DFT results

DFT (r2SCAN) predicts that NiIn3 [P-3m1] has a formation energy from the elements of -0.1 eV atom⁻¹.
r2SCANh predicts that CaY2HfSe6 [C2/m] has a formation energy from the elements of -2.1 eV atom⁻¹.
DFT (r2SCAN) predicts that Bi2O3 [Pa-3] has a formation energy from the elements of -1.3 eV atom⁻¹. As measured, Bi2O3 (monoclinic, P21/c) has a formation enthalpy of -574 kJ/mol (298 K).
LAK predicts that Be22Al3Si24P47 [P2] has a formation energy from the elements of -0.4 eV atom⁻¹.
DFT (r2SCAN) predicts that Zr5Si3 [I4/mcm] has a formation energy from the elements of -0.8 eV atom⁻¹. When Zr5Si3 (P63/mcm) is measured, the formation enthalpy is -613 kJ/mol.
DFT (r2SCAN) gives AgO [P21/c] a formation energy from the elements of -0.2 eV atom⁻¹. In the lab, it shows a formation enthalpy of -24.7 kJ/mol for Ag2O2 (298 K).
DFT (r2SCAN) predicts that hafnium titanate (HfTiO4) [C2/c] has a formation energy from the elements of -3.6 eV atom⁻¹. In the lab, HfTiO4 (orthorhombic alpha-PbO2 type, disordered, Pbcn) shows a formation enthalpy of -2034 kJ/mol, or -3.513 eV/atom (powder, 298 K, oxide-melt solution calorimetry with tabulated oxide enthalpies).
DFT (r2SCAN) predicts that La2NiAg2 [I4/mmm] has a formation energy from the elements of -0.2 eV atom⁻¹.
r2SCAN+rVV10 gives CsRbWMo2Tc3Sb3Se3 [P21/m] a formation energy from the elements of -0.5 eV atom⁻¹.
r2SCAN+rVV10 gives GdAg14Cd6GaSn6Te14Se14 [C2] a formation energy from the elements of -0.3 eV atom⁻¹.
DFT (r2SCAN) predicts that VO(PO4) [P4/n] has a formation energy from the elements of -2.4 eV atom⁻¹. In experiments on VO(PO4) (phase not stated), the formation enthalpy is -2.4556 eV/atom (298 K).
DFT (r2SCAN) gives Ti9Pt2C8 [R-3m] a formation energy from the elements of -0.9 eV atom⁻¹.
DFT (r2SCAN) predicts that Ti5Si3Te [C2/c] has a formation energy from the elements of -0.8 eV atom⁻¹.
DFT (r2SCAN) predicts that CsTi12Mo3C12O6 [P-62m] has a formation energy from the elements of -1.5 eV atom⁻¹.
r2SCANh gives In16Ga15Si2P31 [Pm] a formation energy from the elements of -0.4 eV atom⁻¹.
r2SCAN+U+rVV10 gives Mn2GeSi4O12 [C2] a formation energy from the elements of -2.7 eV atom⁻¹.
r2SCAN+rVV10 predicts that Ga3Ge2As3 [I2_13] has a formation energy from the elements of -0.2 eV atom⁻¹.
r2SCAN+rVV10 predicts that Sr2Bi2Se5 [P-3m1] has a formation energy from the elements of -1.3 eV atom⁻¹.
r2SCAN+U predicts that Co8(TeO4)(SO4)7 [Cmm2] has a formation energy from the elements of -1.5 eV atom⁻¹.
hybrid DFT (HSE06) predicts that GaCr3O6 [I4_1/amd] has a formation energy from the elements of -2.2 eV atom⁻¹.
r2SCAN+rVV10 predicts that Bi17CmSb6Se36 [Pm] has a formation energy from the elements of -0.4 eV atom⁻¹.
r2SCAN+rVV10 gives Ge6Ir4Te3Se3 [R-3] a formation energy from the elements of -0.4 eV atom⁻¹.
DFT (r2SCAN) gives Na3Fe6Co18SiP14 [Cmm2] a formation energy from the elements of -0.4 eV atom⁻¹.
r2SCANh gives Hg4SeS3 [Pmn2_1] a formation energy from the elements of -0.2 eV atom⁻¹.